First-principles data

DFT (r2SCAN) run on AlAuTi (F-43m) finished: density ρ = 8.080 g cm⁻³, mean NN distance = 2.628 Å, a-axis length = 6.068 Å, ⟨dNN⟩ (Ti site, 4-fold coordination) = 2.628 Å
SOGGA run on HgZn₂Se₂Te (Cm), +2.25% shear strain between [100] and [010] finished: elastic strain energy = 0.784 meV/atom, shear stress τ = 0.456 GPa
r²SCAN+D3(BJ) run on SnS₂ (tin disulfide) (P2₁/c) (remark: without LO-TO splitting) finished: highest phonon wavenumber at q = 0 (without LO–TO splitting) = 389 1/cm; vs observed: SnS2 (P-3m1): highest zone-centre phonon = 339 cm⁻¹ (single crystal, room-temperature far-infrared reflectivity)
DFT (r2SCAN) run on Ni₂GeO₄ (nickel germanate) (Fd-3m), -1% biaxial strain in the (001) plane finished: maximum site-projected spin moment = 1.674 Bohr magnetons, elastic strain energy = 2.061 meV/atom, mean in-plane normal stress in the tension-positive convention = -3.373 GPa; vs observed: unstrained Ni2GeO4 (spinel, Fd-3m): ordered moment = 2.2 μB (for Ni, neutron diffraction)
r²SCAN-L run on ordered Mg₀.₂₅Cd₀.₂₅Hg₀.₅Se₀.₂₅Te₀.₇₅ (Cm) finished: hole effective mass (harmonic mean over directions) = 0.155 m0, mixing enthalpy with respect to Cm MgCd₃SeTe₃ and Cm MgHg₃SeTe₃ = -1.942 meV/atom
DFT (r2SCAN) run on ordered Sr₂AsCl₀.₅Br₀.₅ (P2/m), +2% biaxial strain in the (100) plane (remark: without LO-TO splitting) finished: highest phonon wavenumber at q = 0 (without LO–TO splitting) = 172 1/cm
LDA (VWN) run on ordered Hf₀.₅Ti₀.₅SeTe (P2/m), +2% uniaxial strain along [010], other dimensions held finished: theoretical bandgap energy = 0.00 eV
DFT (r2SCAN) run on Ag₃CuTi₂ (P-6m2) finished: lowest zone-center optical phonon frequency (negative if imaginary) = 36.12 1/cm
hybrid DFT (HSE06) run on IrSc₂Mg (P4/mmm) (remark: doubtful) finished: average Fermi velocity = 6.210 10⁵ m/s
PET-OMat-S (machine-learned potential) run on AlZnIrTi (F-43m), -1% uniaxial strain along [111] finished: average volume per atom = 14.6 Å³/atom
DFT (r2SCAN) run on HfGe₂ (hafnium digermanide) (Cmcm), -0.75% biaxial strain in the (001) plane finished: DOS within ~0.2 eV of EF = 0.255 states/eV per atom, elastic strain energy = 1.376 meV/atom, mean in-plane normal stress in the tension-positive convention = -1.696 GPa
optB88-vdW run on ordered Sn₀.₃₇₅Si₀.₁₂₅Ge₀.₅ (Amm2), +1% biaxial strain in the (100) plane, other dimensions held finished: DOS within ~0.2 eV of EF = 0.091 states/eV per atom
DFT (LDA) run on HgBeZnTe3 (P3m1) finished: hole effective mass (harmonic mean over directions) = 0.128 m0
DFT (PBEsol) run on Sr₄Ag₃LiAs₄ (I-42m) finished: polycrystalline shear wave velocity = 2.316 km/s, θD^el = 267.5 K
PET-OMat-S+D3(BJ) (machine-learned potential) run on Mg2Cd3Te5 (R3m), -3% biaxial strain in the (10-10) plane, other dimensions held finished: elastic strain energy = 17.51 meV/atom, mean in-plane normal stress in the tension-positive convention = -2.921 GPa
DFT (r2SCAN) run on BeNa₂GeS₄ (I-4) finished: average volume per atom = 20.7 Å³/atom